Calculated properties

With rSCAN, we obtain for SrAl2HfO6 (P4/mmm) (remark: doubtful: it includes the strain energy of another functional's geometry) a formation energy of -3.19 eV/atom.

Calculations on YHg (Fm-3m) with WC yield a formation energy of -0.34 eV/atom.

Calculations on Sn3CdO4 (Cm) with r2SCAN (remark: doubtful: it includes the strain energy of another functional's geometry) yield a formation energy of -1.16 eV/atom.

Calculations on CsLiMoO4 (Cm) with LDA (remark: doubtful: it includes the strain energy of another functional's geometry) yield a formation energy of -2.26 eV/atom.

Calculations on Mo2WO9 (P-3m1) with r2SCAN yield a formation energy of -2.06 eV/atom.

Calculations on SrAl2PbO6 (I-42m) with PBEsol yield a formation energy of -2.36 eV/atom.

With LDA, we obtain for Sc2GaAlO6 (R3) (remark: doubtful: it includes the strain energy of another functional's geometry) a formation energy of -3.30 eV/atom.

With LDA, we obtain for Bi2SeTe2 (C2/m) a formation energy of -0.15 eV/atom. Experimentally, Bi2SeTe2 (R-3m) has a formation enthalpy of -101.6 kJ/mol (powder, 298 K, EMF of concentration cells).

Calculations on Nb2Co3Ag (R-3m) with optB88-vdW (remark: doubtful: it includes the strain energy of another functional's geometry) yield a formation energy of 0.18 eV/atom.

With PBE, we obtain for Mg4Cr3B5 (C2/m) a formation energy of 0.29 eV/atom.

With PBE, we obtain for BaSr2Ta3O9 (P4/mmm) a formation energy of -2.87 eV/atom.

Calculations on wurtzite BN with MS2 yield a formation energy of -1.28 eV/atom. When BN (P63mc) is measured, the formation enthalpy is -263.2 kJ/mol (powder, 298.15 K, fluorine bomb calorimetry).

With PBE, we obtain for Sc3CoBC3 (Cm) a formation energy of -0.48 eV/atom.

Calculations on ordered W0.5Mo0.5Te2 (P-6m2) with LDA (remark: doubtful: it includes the strain energy of another functional's geometry) yield a formation energy of -0.19 eV/atom.

With rSCAN, we obtain for tulameenite (FePt2Cu) (remark: not the ground state; doubtful: it includes the strain energy of another functional's geometry) a formation energy of -0.26 eV/atom.

With PBEsol, we obtain for Au2CuSn3 (R-3c) a formation energy of -0.16 eV/atom.

With PET-MAD-S 1.6 (machine-learned potential), we obtain for PbSiP2 (R3m) (remark: doubtful: it includes the strain energy of another functional's geometry) a formation energy of -0.01 eV/atom.

Calculations on Mg2SbSe2 (P63/mmc) with LDA (remark: doubtful: it includes the strain energy of another functional's geometry) yield a formation energy of -0.44 eV/atom.

Calculations on ZrSi5C3Ge3 (P3m1) with optB88-vdW (remark: doubtful: it includes the strain energy of another functional's geometry) yield a formation energy of 0.10 eV/atom.

With PBE+D3(BJ), we obtain for Al2S2Se (P-3m1) a formation energy of -0.83 eV/atom.

Calculations on Co2Ni2GeSi3 (Pm) with MACE-MPA-0 (machine-learned potential) yield a formation energy of -0.45 eV/atom.

With MACE-MPA-0 (machine-learned potential), we obtain for ordered PtGe0.5Si0.5 (P4/mmm) a formation energy of -0.25 eV/atom.

With MACE-MPA-0 (machine-learned potential), we obtain for TiTaSe4 (Cmmm) a formation energy of -0.80 eV/atom.

With PBE, we obtain for NaBiZr2O6 (P4mm) a formation energy of -2.57 eV/atom.